Compound; Space group; System; Theory; Remark; Result; experiment
NbW; Pm-3m, #221; under 8 GPa; PBEsol; -; computed bandgap 0.0 eV; -
vacancy-ordered double perovskite Cs2PtCl6; Fm-3m; -; PET-OMat-S (machine-learned potential); -; volume per atom 33 Å3/atom; volume 29.41 Å³/atom (diffraction)
Co3Ge2S2; R-3m, #166; under uniaxial strain of +1.2% in the [0001] direction; PBEsol; -; magnetic moment per atom 0.0 μB per atom; -
dinickel germanide (Ni2Ge); Pnma, #62; -; SCAN; -; average DOS within approximately ±0.4 eV of the Fermi level 0.470 states/eV per atom; -
Al3AsSb2; I-4m2; -; AM05; -; orientationally averaged effective hole mass (harmonic average) 0.180 m0; -
GaIn7As6Sb2; Pm, #6; -; PBEsol; -; volume per atom 29 Å3/atom; -
CuAg2Br3; P-3m1, #164; -; PBEsol; doubtful: the cell is unstable against strain in DFT; "elastic modulus C11 41.94 GPa; elastic modulus C12 72.85 GPa; elastic modulus C13 51.93 GPa; elastic modulus C33 73.59 GPa; elastic modulus C44 15.54 GPa"; -
GaAlO3; R-3; at 8 GPa; PBE; -; volume per atom 9 Å3/atom; -
CoNa5SO2; P4/mmm, #123; -; PBE; -; computed bandgap 0.7 eV; -
low-cristobalite AlPO4; C2221; -; SevenNet-l3i5 (machine-learned potential); -; total energy with respect to the P3121 structure -6.45 meV atom⁻¹; -
copper scandium oxide (CuScO2); P4/mmm, #123; -; PBEsol+U; -; volume per atom 10 Å3/atom; CuScO2 (P63/mmc): volume 12.79 Å³/atom (300 K, diffraction)
AlGa2YP4; Pm, #6; -; MACE-MPA-0 (machine-learned potential); without LO-TO splitting; maximum zone-center phonon frequency (no LO-TO splitting) 409 cm⁻¹; -
TlSnF3; Pm-3m; -; PBE; without LO-TO splitting; maximum zone-center phonon frequency (no LO-TO splitting) 103 cm⁻¹; -
SnTiCa2O6; P4/mmm, #123; -; PBE; without LO-TO splitting; maximum zone-center phonon frequency (no LO-TO splitting) 789 cm⁻¹; -
VTi2ZrSi4; Pmm2, #25; cell parameters taken from TaTi2VSi4; LAK; doubtful: the k-mesh, or the interpolation on it, may be too coarse; average DOS within approximately ±0.2 eV of the Fermi level 0.510 states/eV per atom; -
AuSn; P3m1; -; PBE; -; computed bandgap 0.0 eV; AuSn (B8_1, P63/mmc): band gap 0 eV (a metal, no gap)
LiC; Immm, #71; +1.5% (001) biaxial strain; MACE-MPA-0 (machine-learned potential); -; lowest zone-centre optic mode frequency (negative when imaginary) 263.1 cm⁻¹; -
IrAl3; P63/mmc, #194; -; PBE; without LO-TO splitting; maximum zone-center phonon frequency (no LO-TO splitting) 398 cm⁻¹; -
zirconium(IV) silicate (ZrSiO4); Cmmm, #65; -; MACE-MPA-0 (machine-learned potential); -; bulk modulus B 227 GPa; ZrSiO4 (zircon, I41/amd): bulk modulus 227 GPa (single crystal, linear P-V fit, static compression XRD)
GaFe2InO6; P-3m1, #164; -0.75% (10-10) biaxial strain; PBE; doubtful; "average DOS within approximately ±0.2 eV of the Fermi level 0.657 states/eV per atom; spin polarization around the Fermi energy -78.07 %; E_strained − E_unstrained -4.317 meV atom⁻¹"; -
CdSc2S4; Ama2; -; MACE-MPA-0 (machine-learned potential); -; volume per atom 23 Å3/atom; -
Zn4MnS5; P63mc, #186; -; PBE+U; -; magnetic moment per atom 0.5 μB per atom; -
In2PdCuAg4; Pmm2, #25; -; vdW-DF-C09; -; volume per atom 17 Å3/atom; -
PbSiP2; P3m1, #156; -; PBE+D3(BJ); -; volume per atom 25 Å3/atom; -